{"formula": "LiOH", "sg": "P4/nmm", "case": "+2% biaxial strain in the (001) plane, other dimensions held", "xc": "rev-vdW-DF2", "remark": "doubtful: the differences between the cells may be largely numerical noise or rounding", "conduction-band effective mass [mₑ]": 0.68}
{"formula": "Ga3P2Sb", "sg": "I-4m2", "case": "(110) biaxial strain, ε = -1.5%", "xc": "PBE", "theoretical bandgap energy [eV]": 0.29, "experimental value": "Ga3P2Sb (alloy, F-43m): band gap = 1.65 eV (film)"}
{"formula": "ordered IrNiSi0.5Ge1.5", "sg": "Pm", "xc": "WC", "remark": "doubtful: the k-mesh, or the interpolation on it, may be too coarse", "N(E) within ~0.2 eV of EF [states/eV per atom]": 0.319}
{"formula": "ordered Si3.5Ge0.5C3", "sg": "R3m", "case": "6 GPa", "xc": "rev-vdW-DF2", "relative change in volume ΔV/V0 [%]": -6.337}
{"formula": "Ba2SnTiO6", "sg": "P4mm", "xc": "PBEsol", "conduction-band effective mass [mₑ]": 0.51}
{"formula": "Ba2Cr2O7Sr", "sg": "I4/mmm", "xc": "PBE+U", "lattice constant a [Å]": 3.980, "unit cell dimension c [Å]": 20.85}
{"formula": "GaO3Sc", "sg": "R3c", "xc": "MACE-MPA-0 (machine-learned potential)", "mean atomic volume [Å^3/atom]": 11.0}
{"formula": "cubic perovskite KMgF3", "sg": "Pm-3m", "xc": "PBE", "theoretical bandgap energy [eV]": 6.95}
{"formula": "InTe", "case": "atomically thin sheet, biaxial in-plane strain ε = +0.5%", "xc": "GLLB-SC", "conduction-band effective mass [mₑ]": 0.16}
{"formula": "MgO3Si", "sg": "R3c", "xc": "PBE", "remark": "without LO-TO splitting", "highest Γ-point phonon frequency [cm⁻¹]": 809, "experimental value": "MgO3Si (R-3): highest zone-centre phonon = 802 cm⁻¹ (powder, 293 K, Raman spectroscopy)"}
{"formula": "SeTeTi", "sg": "P-6m2", "xc": "rev-vdW-DF2", "mean atomic volume [Å^3/atom]": 24.4}
{"formula": "BaSb2O6", "sg": "P-31m", "case": "-1.2% biaxial strain in the (0001) plane", "xc": "PBE", "theoretical minimum direct energy gap [eV]": 3.305}
{"formula": "H4Na2Pt", "sg": "I4/mmm", "xc": "MACE-MPA-0 (machine-learned potential)", "C44 [GPa]": 14.43, "νH": 0.256, "longitudinal acoustic velocity (polycrystalline average) [km/s]": 3.592, "vt (polycrystal) [km/s]": 2.058, "elastic Debye temperature θD [K]": 286.1}
{"formula": "BaSrTi2O6", "sg": "P4/mmm", "case": "-1.5% biaxial strain in the (110) plane, other dimensions held", "xc": "r2SCAN", "remark": "doubtful", "directional harmonic mean hole mass ⟨1/mh*⟩⁻¹ [mₑ]": 1.162}
{"formula": "CrGd2O8Si", "sg": "I-4", "case": "lattice parameters set to Gd2SiMoO8 values", "xc": "PBEsol", "average nearest-neighbor distance [Å]": 1.785, "average distance from the Cr site to its 4 nearest neighbors [Å]": 1.660}
{"formula": "α-Ta", "xc": "PET-OMAD-S (machine-learned potential)", "mean atomic volume [Å^3/atom]": 17.7, "experimental value": "volume = 18.01 Å³/atom (diffraction)"}